Computed values

When InAl2NSb2 in Cm, monoclinic is calculated with MS-PBEl (remark: doubtful: it includes the strain energy of another functional's geometry), the formation energy from the elements is -0.19 eV/atom.

When intermetallic Ni3PtCu4 in P2/m, monoclinic is calculated with PBEsol+DMFT, the largest long-lived d-shell local moment in the paramagnetic state is 0.373 μB, the maximum instantaneous local moment of a d shell is 1.024 μB and the mass enhancement m*/m is 1.934.

We ran MVS on YScTi2V2Ir4 in C222, orthorhombic ((001) plane strained biaxially by -4.5%) and found that its electronic density of states near the Fermi level (within about 0.2 eV) is 0.581 states/eV per atom.

We ran TASK on the magnesium lead tin selenide Mg2PbSnSe4 in P2/m, monoclinic (cell parameters taken from Mg2PbSnS4) and found that its calculated band gap E_g is 0.74 eV.

We ran HSE06 on the silver zinc gallium selenide AgZnGaSe3 in Cm, monoclinic (uniaxial strain ε = +1% along [010]) and found that its maximum first-shell bond length around selenium is 2.663 Å and its mean ε_trans is -0.294 %.

When the zinc germanide Zn3Ge in Immm, orthorhombic is calculated with r²SCAN, the calculated band gap E_g is 0.00 eV.

We ran r²SCAN on rhombohedral In2O3 (uniaxial strain ε = -4.5% along [1-100]) and found that its mean atomic volume is 12.7 Å^3/atom. As measured, unstrained In2O3 (R-3c) has a volume of 12.61 Å³/atom (diffraction).

We ran rev-vdW-DF2 on Sn2As2Te5 in P-3m1, trigonal ((0001) plane strained biaxially by -1.5%) and found that its strain energy is 3.131 meV/atom and its average in-plane stress (tensile positive) is -1.131 GPa.

We ran r²SCAN on intermetallic PtNi in R-3m, rhombohedral (AFM, alternating (11-20) planes) and found that its electronic density of states near the Fermi level (within about 0.4 eV) is 1.131 states/eV per atom and its maximum spin magnetic moment on a single atom is 0.771 μB. As measured, Ni0.5Pt0.5 (alloy, Fm-3m) has an ordered moment of 0.28 μB (for Ni, magnetic diffuse neutron scattering).

We ran GGA-PBEsol on Al in Im-3m and found that its electronic density of states near the Fermi level (within about 0.2 eV) is 0.423 states/eV per atom and its mean carrier speed at the Fermi energy is 16.21 10⁵ m/s.

When RaCrSeO6 in P312, trigonal (at 6 gigapascals) is calculated with HSEsol, the maximum spin magnetic moment on a single atom is 2.206 μB.

We ran SOGGA on BaAg2P2 in I4/mmm and found that its electronic density of states near the Fermi level (within about 0.2 eV) is 0.322 states/eV per atom.

We ran GGA-PBEsol on La2RhPdB2N2 in P-4m2, tetragonal and found that its mean atomic volume is 13.8 Å^3/atom.

When MgTiGa2 in P4/mmm is calculated with r²SCAN, the Debye temperature Θ_D from the average sound velocity is 459.5 K.

When SiCl4 in I-43m is calculated with vdW-DF2, the mean atomic volume is 33.0 Å^3/atom.

When Zr2PdAuGa4 in Amm2 is calculated with MACE-MPA-0 (machine-learned potential), the Voigt–Reuss–Hill shear modulus is 50.61 GPa, the Young's modulus (Voigt–Reuss–Hill average) is 133.7 GPa, the ν (Hill average) is 0.321, the isotropic aggregate V_P is 4.597 km/s, the transverse sound velocity v_t of the polycrystalline aggregate is 2.361 km/s and the Debye temperature Θ_D from the average sound velocity is 303.3 K.

We ran PET-OMat-S (machine-learned potential) on SnSb2O6 in C2/c and found that its Voigt–Reuss–Hill shear modulus is 56.97 GPa, its Young's modulus (Voigt–Reuss–Hill average) is 141.4 GPa, its ν (Hill average) is 0.241, its isotropic aggregate V_P is 5.142 km/s, its transverse sound velocity v_t of the polycrystalline aggregate is 3.003 km/s and its Debye temperature Θ_D from the average sound velocity is 417.6 K.

We ran r²SCAN on intermetallic FeNi9Zn2 in P4/mmm, tetragonal ((001)-plane biaxial strain: -3%, cell clamped out of plane) and found that its calculated band gap E_g is 0.00 eV.

When CuFeBi in P4/nmm (+1.6% uniaxial strain along [001]) is calculated with PBEsol+DMFT, the largest long-lived d-shell local moment in the paramagnetic state is 2.042 μB and the maximum instantaneous local moment of a d shell is 2.436 μB.

We ran sX-LDA on chalcopyrite CuAlS2 and found that its calculated smallest direct gap is 3.261 eV. Measurements on CuAlS2 (I-42d) find a band gap of 3.49 eV (chalcopyrite).

When the hafnium bismuth antimonide Hf2BiSb3 in Fmm2, orthorhombic is calculated with r²SCAN, the mean atomic volume is 24.4 Å^3/atom.

We ran EAM (force field) on Mo3Ni2AgAl15 in Cm (remark: doubtful: it relaxed to a cell whose proportions differ from the given one's by over 8%) and found that its Voigt–Reuss–Hill shear modulus is 27.54 GPa, its Young's modulus (Voigt–Reuss–Hill average) is 74.16 GPa, its ν (Hill average) is 0.347, its isotropic aggregate V_P is 5.130 km/s, its transverse sound velocity v_t of the polycrystalline aggregate is 2.485 km/s and its Debye temperature Θ_D from the average sound velocity is 328.1 K.

We ran GGA-PBEsol on FeTl5Cd in Ama2 and found that its formation energy from the elements is 0.29 eV/atom.

We ran SG4 on the gallium aluminum oxide Ga2Al3O8 in C2/m, monoclinic (uniaxial strain ε = -1.5% along [100]) and found that its calculated band gap E_g is 0.00 eV.